{"formula": "Ti2TaNb3N6", "sg": "Cm", "case": "+1.2% biaxial strain in the (100) plane", "xc": "PET-OMat-S (machine-learned potential)", "strain energy [meV/atom]": 5.389, "⟨σ∥⟩ (tension positive) [GPa]": 6.258}
{"formula": "HfTi₃Si₂Ge₂", "sg": "Pm", "case": "[100] axis strained uniaxially by +2%", "xc": "PW91", "atomic volume [Å^3/atom]": 16.4}
{"formula": "La2CuAl", "sg": "P4/mmm", "xc": "rSCAN", "remark": "doubtful: it includes the strain energy of another functional's geometry", "ΔHf [eV atom⁻¹]": -0.26}
{"formula": "Pb₂CdI₆", "sg": "P3m1", "xc": "SevenNet-l3i5+D3(BJ) (machine-learned potential)", "modulus of rigidity (Hill average) [GPa]": 5.42, "Hill-averaged Young's modulus [GPa]": 14.35, "C11 [GPa]": 25.51, "C12 [GPa]": 12.89, "C13 [GPa]": 7.83, "C33 [GPa]": 18.21}
{"formula": "TiYAl₂O₆", "sg": "P4/mmm", "xc": "r2SCAN+rVV10", "magnetization M [μ_B/atom]": 0.10}
{"formula": "Al₂NP", "sg": "P-4m2", "case": "(110) plane strained biaxially by +1.6%", "xc": "PET-OMAD-S (machine-learned potential)", "minimum optical phonon frequency ω_min at the Γ point (imaginary modes negative) [cm-1]": 210.1}
{"formula": "BaPbHf2O6", "sg": "Cm", "xc": "GGA-PBEsol", "remark": "doubtful: it relaxed to a cell whose proportions differ from the given one's by over 8%", "ΔHf [eV atom⁻¹]": -2.98}
{"formula": "Si₄GeC₃", "sg": "P-43m", "case": "+1% axial strain along [111] at fixed cross-section", "xc": "GGA-PBEsol", "theoretical electronic band gap [eV]": 0.00}
{"formula": "MnPtNi₂", "sg": "Pmm2", "xc": "GGA-PBEsol", "largest Mn–ligand distance in the first coordination shell [Å]": 2.699}
{"formula": "Cu₃Sn", "sg": "P6₃/mmc", "xc": "GGA-PBEsol", "mass per unit volume [g/cm³]": 9.263, "average nearest-neighbour interatomic distance [Å]": 2.602, "cell length a [Å]": 5.489, "c-axis lattice parameter [Å]": 4.251, "mean Cu-site bond distance (CN = 12) [Å]": 2.688, "experiment": "Cu3Sn (orthorhombic Cu3Ti type, Pmmn): density = 8.9 g/cm³"}
{"formula": "PdTa₂S₅Se", "case": "nanosheet, uniaxial Δa/a0 = +3%, with a the shortest lattice vector", "xc": "GGA-PBEsol", "cell length a [Å]": 3.346, "unit cell dimension b [Å]": 18.06, "average nearest-neighbour interatomic distance [Å]": 2.407, "geometric thickness (center to center of the outermost atoms) [Å]": 3.571, "shortest Pd nearest-neighbour distance [Å]": 2.314, "largest Pd–ligand distance in the first coordination shell [Å]": 2.438}
{"formula": "CaTiO₃", "sg": "R3m", "xc": "r²SCAN", "theoretical electronic band gap [eV]": 2.81, "experiment": "CaTiO3 (Pnma): band gap = 3.6 eV (approximate)"}
{"formula": "Ga3Al2N2As3", "sg": "R3m", "xc": "GGA-PBE", "mass per unit volume [g/cm³]": 4.749, "average nearest-neighbour interatomic distance [Å]": 2.175, "cell length a [Å]": 3.688, "c-axis lattice parameter [Å]": 45.93, "mean N-site bond distance (CN = 4) [Å]": 2.121}
{"formula": "SiGe", "sg": "Pmma", "case": "[001] axis strained uniaxially by -0.8%", "xc": "GFN1-xTB (tight binding)", "strain energy [meV/atom]": 0.348, "uniaxial stress (+ tensile, − compressive) [GPa]": -0.597}
{"formula": "SnSiO₄", "sg": "Cmmm", "xc": "SevenNet-l3i5 (machine-learned potential)", "modulus of rigidity (Hill average) [GPa]": 122.1, "Hill-averaged Young's modulus [GPa]": 308.1, "Voigt-Reuss-Hill Poisson ratio ν_VRH": 0.262, "aggregate compressional wave velocity VP [km/s]": 8.115, "polycrystalline transverse sound velocity [km/s]": 4.608, "Debye temperature ΘD from the average sound velocity [K]": 704.5}
{"formula": "Pd₃Ni₃GeSi₂", "sg": "P-6", "case": "biaxially strained by +2.4% in the (0001) plane, cell otherwise fixed", "xc": "WC", "theoretical electronic band gap [eV]": 0.00}
{"formula": "Cr₂Br₅", "sg": "C2/c", "xc": "MACE-MPA-0 (machine-learned potential)", "atomic volume [Å^3/atom]": 27.9}
{"formula": "TaWTi₂N₄", "sg": "P3m1", "case": "[0001] axis strained uniaxially by +2.4%", "xc": "GGA-PBEsol", "avg. transverse strain εT [%]": -0.556}
{"formula": "MnFe2Si", "sg": "Fm-3m", "xc": "PET-OMat-S (machine-learned potential)", "atomic volume [Å^3/atom]": 10.9, "experiment": "volume = 10.92 Å³/atom (diffraction)"}
{"formula": "CsCl-type AuZn", "xc": "GGA-PBEsol", "cell length a [Å]": 3.130, "mass per unit volume [g/cm³]": 14.21, "average nearest-neighbour interatomic distance [Å]": 2.710, "experiment": "a = 3.146 Å (B2 (CsCl type))"}
{"formula": "SnSb₂Se₂Te₂", "sg": "R-3m", "xc": "PET-OMat-S (machine-learned potential)", "remark": "without LO-TO splitting", "ω_max(Γ) [cm-1]": 169}
{"formula": "Si₂N₂O", "sg": "Cmc2₁", "xc": "LDA", "remark": "doubtful: it includes the strain energy of another functional's geometry", "ΔHf [eV atom⁻¹]": -1.91, "experiment": "formation enthalpy = -887.5 kJ/mol (sinoite, 298.15 K)"}
{"formula": "MnB₂", "sg": "P6/mmm", "case": "(0001) plane strained biaxially by +1.5%", "xc": "GGA-PBEsol", "DOS near EF (about ±0.4 eV) [states/eV per atom]": 0.254, "maximum spin magnetic moment on a single atom [μ_B]": 2.147, "strain energy [meV/atom]": 6.515, "⟨σ∥⟩ (tension positive) [GPa]": 9.454, "experiment": "unstrained MnB2 (P6/mmm): ordered moment = 2.6 μB (for Mn, 77 K)"}
{"formula": "MgSe", "sg": "R3m", "xc": "LDA", "relative energy vs. the P63mc polymorph [meV/atom]": -2.09}
{"formula": "CoPtNi2Si4", "sg": "Pm", "xc": "r²SCAN", "atomic volume [Å^3/atom]": 12.6}
{"formula": "TiNb2TaC4", "sg": "P2/m", "xc": "r2SCAN+rVV10", "ΔHf [eV atom⁻¹]": -0.84}
{"formula": "zinc-blende BP", "xc": "SCAN", "remark": "without LO-TO splitting", "ω_max(Γ) [cm-1]": 837, "experiment": "highest zone-centre phonon = 794 cm⁻¹ (zinc blende, 300 K, Raman scattering)"}
{"formula": "SiP2O7", "sg": "P63/m", "case": "+1% biaxial strain in the (0001) plane", "xc": "GGA-PBEsol", "cell length a [Å]": 4.786, "c-axis lattice parameter [Å]": 12.02, "mass per unit volume [g/cm³]": 2.813, "average nearest-neighbour interatomic distance [Å]": 1.551, "shortest O nearest-neighbour distance [Å]": 1.521, "largest O–ligand distance in the first coordination shell [Å]": 1.569, "experiment": "unstrained SiP2O7 (AIII, monoclinic, P21/c): density = 3.046 g/cm³ (single crystal, X-ray density, X-ray diffraction)"}
{"formula": "WMo3Te8", "sg": "Imm2", "case": "+1% biaxial strain in the (010) plane", "xc": "rev-vdW-DF2", "remark": "doubtful", "electron effective mass [m_0]": 0.51}
{"formula": "GeSi₅N₈", "sg": "I-4", "case": "(110) plane strained biaxially by +3%", "xc": "GGA-PBE", "⟨σ∥⟩ (tension positive) [GPa]": 14.15}
{"formula": "Ag₂PbGeSe₄", "sg": "Ama2", "xc": "mBJ", "electron effective mass [m_0]": 0.45}
{"formula": "BaHfSi₃O₉", "sg": "P-6c2", "case": "(0001) plane strained biaxially by -0.8%", "xc": "r²SCAN", "harmonic mean of the directional hole effective masses [m_0]": 3.007, "strain energy [meV/atom]": 1.233, "⟨σ∥⟩ (tension positive) [GPa]": -1.469}